Q: What does GGA-PBEsol give for Cs2NaBr3 (P-3m1) (remark: doubtful)?
A: The hole mass (harmonic mean over directions) is 1.299 m_e.

Task: estimate the mBJ result for rhombohedral magnesium metagermanate (R32, no. 155) (remark: doubtful).
Answer: hole mass (harmonic mean over directions) 3.323 m_e

Task: estimate the r²SCAN result for monoclinic InGaO<sub>3</sub> (Cm, no. 8) (-1% [010] uniaxial strain).
Answer: hole mass (harmonic mean over directions) 1.737 m_e

Q: What does GGA-PBE give for trigonal MgCd<sub>3</sub>S<sub>2</sub>Te<sub>2</sub> (P3m1, no. 156) (remark: doubtful: the gap is so narrow that the bands may be inverted)?
A: The hole mass (harmonic mean over directions) is 0.186 m_e.

Task: estimate the LDA result for WS2 (P63/mmc) (-0.75% uniaxial strain along [1-100]).
Answer: hole mass (harmonic mean over directions) 0.640 m_e
Experiment gives WS2 (single layer, P63/mmc) a hole mass of 0.4 m_e (monolayer, film, 110 K, ARPES).

Q: What does LDA give for monoclinic LaSc<sub>5</sub>GaN<sub>7</sub> (Cm, no. 8)?
A: The hole mass (harmonic mean over directions) is 0.779 m_e.

Task: estimate the GGA-PBE result for orthorhombic SiTeO<sub>4</sub> (Cmmm, no. 65).
Answer: hole mass (harmonic mean over directions) 0.507 m_e

Q: What does r²SCAN give for trigonal Ba<sub>2</sub>SrTi<sub>3</sub>O<sub>9</sub> (P-3m1, no. 164) (remark: doubtful)?
A: The hole mass (harmonic mean over directions) is 1.183 m_e.

Q: What does optB88-vdW give for W4SSe6Te (Cm) (-2.25% biaxial strain in the (100) plane, other dimensions held)?
A: The hole mass (harmonic mean over directions) is 1.050 m_e.

Task: estimate the rSCAN result for huntite-type LaFe<sub>3</sub>B<sub>4</sub>O<sub>12</sub> (biaxial ε<sub>∥</sub> = +1.5%, (0001) plane) (remark: not the ground state; doubtful).
Answer: hole mass (harmonic mean over directions) 2.538 m_e

Task: estimate the mBJ result for BaHfSi3O9 (P-6c2) (+1.6% biaxial strain in the (0001) plane) (remark: doubtful).
Answer: hole mass (harmonic mean over directions) 3.506 m_e

Q: What does GGA-PBE give for rhombohedral Zr<sub>3</sub>Si<sub>3</sub>N<sub>8</sub> (R3, no. 146)?
A: The hole mass (harmonic mean over directions) is 1.519 m_e.

Q: What does GGA-PBEsol give for orthorhombic GaB<sub>5</sub>As<sub>6</sub> (Pmm2, no. 25) (remark: doubtful: the gap is so narrow that the bands may be inverted)?
A: The hole mass (harmonic mean over directions) is 0.274 m_e.

Q: What does GGA-PBEsol give for CdV2O6 (C2/m) (on the lattice of ZnV2O6) (remark: doubtful)?
A: The hole mass (harmonic mean over directions) is 2.372 m_e.

Task: estimate the GGA-PBEsol result for monoclinic Ga<sub>8</sub>P<sub>3</sub>As<sub>5</sub> (P2, no. 3) (-0.75% [100] uniaxial strain).
Answer: hole mass (harmonic mean over directions) 0.135 m_e, energy relative to the unstrained cell 0.524 meV/atom and uniaxial stress, positive in tension -0.929 GPa

Q: What does GGA-PBE give for orthorhombic cadmium selenate (Cmcm, no. 63) ([100] axis strained by +2.25%, remaining dimensions unchanged)?
A: The hole mass (harmonic mean over directions) is 1.780 m_e, the energy relative to the unstrained cell is 2.609 meV/atom and the uniaxial stress, positive in tension is 2.374 GPa.